First-principles data

SiGe [P1], As_{Ge} defect (site 4 of 4), 1 in every 16 substituted; PET-OMAD-S (machine-learned potential); ΔE_sub: 0.4 eV
AuCd(11-20) slab [P-6m2], d_slab = 10.6 Å; PBE+D3; DOS near E_F (about ±0.2 eV): 0.332 states/eV per atom
HfZrN(010) slab [Cmmm], d_slab = 11.5 Å; PBE; DOS near E_F (about ±0.2 eV): 0.703 states/eV per atom
BiSbS3 [Cm], Hf_{Bi} defect (3-fold site), 1 in every 6 substituted; PBE+D3(BJ); calculated gap between the highest occupied and lowest unoccupied levels: 0.000 eV
antifluorite potassium hexabromoosmate(IV), V_{K}^0 defect, 36-atom host supercell; PBE; DOS near E_F (about ±0.4 eV): 0.404 states/eV per atom; spin polarisation in the vicinity of the Fermi level: -68.73 %; net spin magnetization integrated over the cell: 9 μ_B; largest local spin magnetic moment μ_spin: 1.530 μ_B
Cu2As [P4/nmm], (100) surface, 9.4 Å film; r2SCAN; mean nearest-neighbour distance: 2.419 Å; slab thickness between the outermost nuclei: 7.842 Å; shortest nearest-neighbor distance: 2.383 Å
WC-type TaC [P-6m2], (11-20) surface, 6.0 Å film; PBE; work function φ: 4.0 eV [lab value: TaC (Fm-3m): work function 3.8 eV]
fcc iridium(001) slab [Fm-3m], d_slab = 7.7 Å; PBE (remark: doubtful: it includes the strain energy of another functional's geometry); specific surface energy: 3.0 J m⁻²
ScGa [Pm-3m], (110) surface, 4.7 Å film; PBE; mean nearest-neighbour distance: 2.920 Å; slab thickness between the outermost nuclei: 2.712 Å; shortest nearest-neighbor distance: 2.920 Å
Cs2MnTe2 [C2/c], H_{i}^0 defect, 30-atom supercell, elemental reference states; r2SCAN; defect formation energy: 1.1 eV
NiAs-type chromium(II) selenide(10-10) slab, d_slab = 6.5 Å; PBE (remark: not the ground state); net spin moment: 2.0 μ_B/atom
Ga2Al2AsSb3 [Cm]; PBEsol; shear sound speed (polycrystalline): 2.585 km s⁻¹; Debye temperature derived from elastic moduli: 284.5 K
TaNbN2 [Imm2]; PET-MAD-S 1.6 (machine-learned potential); volume per atom: 11 Å³ per atom
RbNaClI(110) slab [P4mm], d_slab = 9.7 Å; SCAN; calculated band gap E_g: 4.5 eV
Ga2AlPAs2(010) slab [Imm2], d_slab = 6.0 Å; PBEsol; calculated band gap E_g: 0.3 eV
NbSnS4 [C2/m]; PBE+D3(BJ); DOS near E_F (about ±0.2 eV): 0.413 states/eV per atom
Nb2Se3(010) slab [P2_1/m], d_slab = 3.4 Å; r2SCAN+D3(BJ)-ATM; calculated band gap E_g: 0.2 eV [lab value: bulk Nb2Se3 (P21/m): band gap 0 eV (a metal, no gap)]
InSe [R3m], sheet, 2 layers; r2SCAN+D4; E_vac − E_VBM: 5.9 eV
WGeSi(010) slab [Cmcm], d_slab = 4.0 Å; r2SCAN (remark: doubtful: it includes the strain energy of another functional's geometry); specific surface energy: 1.7 J m⁻²
Pb2ZrTiO6 (PZT 50/50) [Amm2], V_{O}^0 defect (next to 2 Ti), 30-atom supercell, elemental reference states; MACE-MPA-0 (machine-learned potential); defect formation energy: 4.6 eV
InAl2Se2S, sheet; PBE+D3(BJ) (remark: doubtful); E_vac − E_VBM: 5.7 eV
WMoS4 [Pm]; optB88-vdW; calculated band gap E_g: 0.9 eV [lab value: WMoS4 (alloy, P63/mmc): band gap 1.4 eV (photoluminescence at ambient conditions)]
4H-Ge [P63/mmc], (0001) surface, 20.0 Å film, hydrogen-capped; PBE; E_surf with the bulk solid and H2 molecules as reference states: 0.241 J m⁻²
wurtzite CdSe [P63mc], Bi substituting for Se, 1 in 18; PBEsol (remark: doubtful: the moment doesn't fit the electron count, so bands are partly filled on this k-mesh); calculated gap between the highest occupied and lowest unoccupied levels: 0.000 eV
trigonal tellurium(0001) slab [P3_121], d_slab = 6.0 Å; rSCAN; conduction band minimum below the vacuum level: 5.4 eV [lab value: Te (P3121): electron affinity 4.6 eV]
CdZnS2 [P3m1], (11-20) surface, 7.9 Å film; HSE06@PBE; conduction band minimum below the vacuum level: 3.7 eV
Pt2GeSi, (010) film, thickness ≈ 12 Å, indices referred to the ordered cell, Pd substituted for the outermost Ge; PBE; work function φ: 4.8 eV
InAlPSb [R3m], (11-20) surface, 8.5 Å film; r2SCAN; specific surface energy: 0.6 J m⁻²
Al3SbP2 [Cc]; HSE03; calculated band gap E_g: 1.7 eV
1T-palladium ditelluride(10-10) slab, d_slab = 17.6 Å; PBEsol; calculated band gap E_g: 0.0 eV [lab value: bulk PdTe2 (C6, P-3m1): band gap 0 eV (a metal, no gap)]
cinnabar-type cadmium telluride(10-10) slab [P3_221], d_slab = 13.3 Å; SevenNet-l3i5 (machine-learned potential); specific surface energy: 0.3 J m⁻²
ZB gallium(III) arsenide(110) slab, d_slab = 6.1 Å; Tersoff (force field); specific surface energy: 0.9 J m⁻² [lab value: surface energy 0.76 J/m² (single crystal, (110) face, double cantilever beam)]